PET-OMat-S (machine-learned potential) gives Mo3Ru3Co [R3m] (-1.5% biaxial strain in the (0001) plane) an elastic strain energy of 10.22 meV atom⁻¹ and a mean in-plane stress σ∥ (positive = tensile) of -7.959 GPa.
PBE predicts that cubic LaAlO3 [Pm-3m] (+2% biaxial strain in the (001) plane) has a lowest Γ-point phonon frequency excluding acoustic modes (imaginary reported as negative) of 111.6 cm⁻¹.
PBEsol predicts that HfGe2SiO8 [Pmmm] (+0.5% uniaxial strain along [001]) has a cell parameter a of 2.909 Å, a b of 6.385 Å, a c-axis length of 6.421 Å, a density ρ of 6.680 g/cm³, an average nearest-neighbor distance of 1.877 Å and a smallest first-neighbour distance of oxygen of 1.835 Å.
PBE gives a sheet of TiCl2 (on the lattice of TiS2) an average nearest-neighbor distance of 2.499 Å, a height difference Δz between the highest and lowest atoms of 3.075 Å and an average of the 3 shortest interatomic distances from the Cl site of 2.499 Å.
PW91 predicts that MnFePd [#156] (remark: not the ground state) has a net magnetization of 2.14 μB per atom.
PBE predicts that RbCdGeAs2 [#2] (uniaxial [100] strain of -1.2%) has an atomic volume of 29.2 Å³ per atom. In experiments on unstrained RbCdGeAs2 (P-1), the volume is 27.30 Å³/atom (173 K, diffraction).
PET-OMat-S (machine-learned potential) predicts that MoNbCo6 [#187] has an atomic volume of 11.8 Å³ per atom.
PBE predicts that TaNb3S4Se4 [P3m1] (remark: doubtful) has a D(E) averaged from about 0.4 eV below to about 0.4 eV above EF of 0.686 states/eV per atom.
PBE predicts that InBSb2 [R3m] has an atomic volume of 26.7 Å³ per atom.
PET-OMAD-S (machine-learned potential) predicts that Li2VBiO6 [#146] ((0001) in-plane biaxial strain of +2%) has an elastic strain energy of 6.889 meV atom⁻¹ and a mean in-plane stress σ∥ (positive = tensile) of 4.961 GPa.
r²SCAN+D3(BJ)-ATM gives CSn3O8 [#160] a calculated electronic band gap of 0.94 eV.
PBEsol gives YSc4N5 [R-3m] (-4.5% biaxial strain in the (0001) plane, other dimensions held) an average nearest-neighbor distance of 2.198 Å, a smallest first-neighbour distance of nitrogen of 2.186 Å and a distance from nitrogen to the furthest atom in its first coordination sphere of 2.297 Å.
PET-MAD-S 1.6 (machine-learned potential) predicts that GeSiO4 [Cm] has an atomic volume of 18.5 Å³ per atom.
GW (G0W0 from PBE) predicts that WSTe [R3m] has a calculated minimum vertical band gap of 1.780 eV.
SevenNet-l3i5 (machine-learned potential) gives ZrCrSb2 [#164] (remark: not the ground state; without LO-TO splitting) a highest phonon wavenumber at q = 0 (without LO–TO splitting) of 197 cm⁻¹.
LDA gives K5AgS3 [#189] (remark: doubtful: it includes the strain energy of another functional's geometry) a heat of formation of -0.88 eV per atom.